Ge5Si (Imm2)
functional: PET-OMAD-S (machine-learned potential)
mean atomic volume: 22 Å3/atom

Ga4As3P (P-43m)
functional: DFT (PBE)
mean atomic volume: 23 Å3/atom

tetragonal Ni₆FeMn (P4/mmm)
functional: PET-OMat-S (machine-learned potential)
mean atomic volume: 11 Å3/atom

tetragonal Al₂PtRh (P4/mmm)
functional: DFT (LDA)
mean atomic volume: 14 Å3/atom

rhombohedral MgPbSeTe (R3m)
functional: DFT (PBE)
mean atomic volume: 28 Å3/atom

SnCSi (P3m1)
functional: r²SCAN+rVV10
mean atomic volume: 17 Å3/atom

GeSiO4 (C2)
functional: SevenNet-0+D3(BJ) (machine-learned potential)
mean atomic volume: 15 Å3/atom

rhombohedral B₆P (R3̄m)
functional: PET-MAD-S 1.6+D3(BJ) (machine-learned potential)
mean atomic volume: 9 Å3/atom

monoclinic ZnCd₄SeS₄ (Cm)
functional: Stillinger-Weber (force field)
mean atomic volume: 24 Å3/atom

monoclinic ZnCd₂Te₃ (Pm)
functional: DFT (r2SCAN)
mean atomic volume: 33 Å3/atom

orthorhombic MoWSe₄ (Pmmn)
functional: optB88-vdW
mean atomic volume: 22 Å3/atom

tetragonal Au₂AgNaF₈ (I422)
functional: DFT (PBEsol)
mean atomic volume: 14 Å3/atom

hcp Cd (P6₃/mmc)
functional: DFT (PBEsol)
mean atomic volume: 21 Å3/atom
experiment: volume 21.59 Å³/atom (diffraction)

Cd2TeSe (P-4m2)
functional: PET-OMAD-S (machine-learned potential)
mean atomic volume: 31 Å3/atom

tistarite (Ti₂O₃)
functional: AM05
mean atomic volume: 10 Å3/atom
experiment: volume 10.44 Å³/atom (diffraction)

cubic Cd₄Te₃Se (P4̄3m)
functional: DFT (PBE)
mean atomic volume: 35 Å3/atom

LaYNb2O8 (C2)
functional: DFT (PBE)
mean atomic volume: 14 Å3/atom

B1 HfC
functional: DFT (r2SCAN)
mean atomic volume: 12 Å3/atom

tetragonal GaAlP₂ (P4̄m2)
functional: DFT (PBE)
mean atomic volume: 21 Å3/atom

θ-CuAl₂
functional: DFT (PBE)
mean atomic volume: 15 Å3/atom
experiment: volume 14.96 Å³/atom (diffraction)

rhombohedral Al₂BiLuO₆ (R3)
functional: DFT (PBE)
mean atomic volume: 11 Å3/atom

orthorhombic AlGa₂P₃ (Imm2)
functional: PET-OMAD-S (machine-learned potential)
mean atomic volume: 20 Å3/atom

zinc-blende CdS
functional: DFT (PBEsol)
mean atomic volume: 25 Å3/atom
experiment: volume 24.81 Å³/atom (diffraction)

monoclinic Al₄GeO₈ (C2/m)
functional: PET-MAD-S 1.6+D3(BJ) (machine-learned potential)
mean atomic volume: 10 Å3/atom

L12 Ag3Au (Pm-3m)
functional: PET-OMAD-S (machine-learned potential)
mean atomic volume: 17 Å3/atom

W2SiGe3 (Amm2)
functional: DFT (PBE)
mean atomic volume: 15 Å3/atom

orthorhombic SnSeS (Imma)
functional: DFT (r2SCAN)
mean atomic volume: 25 Å3/atom

orthorhombic Sn₂AgCu₂Co₃ (Pmm2)
functional: DFT (PBEsol)
mean atomic volume: 14 Å3/atom

Cs2FI (P4/mbm)
functional: DFT (PBEsol)
mean atomic volume: 39 Å3/atom

monoclinic K₁₂C₂TeSe (P2/m)
functional: DFT (PBEsol)
remark: doubtful
mean atomic volume: 44 Å3/atom

AlIn (P4/mmm)
functional: AM05
mean atomic volume: 21 Å3/atom

monoclinic Zn₅S₃Se₂ (C2)
functional: DFT (PBEsol)
mean atomic volume: 20 Å3/atom